We ran r²SCAN on NbAg5 (P4/mmm) and found that its atomic volume is 17.3 A^3/atom. When Al₂Zr₅C₃ (R3̄m, rhombohedral) is calculated with HSE06, the atomic volume is 16.4 A^3/atom. We ran rev-vdW-DF2 on SbS₂ (C2/m, monoclinic) and found that its atomic volume is 23.4 A^3/atom. When strontium diiodide (P6₃/mmc, hexagonal) is calculated with vdW-DF3-opt2, the atomic volume is 36.7 A^3/atom. When SrI2 (Pbca) is measured, the volume is 41.18 Å³/atom (diffraction).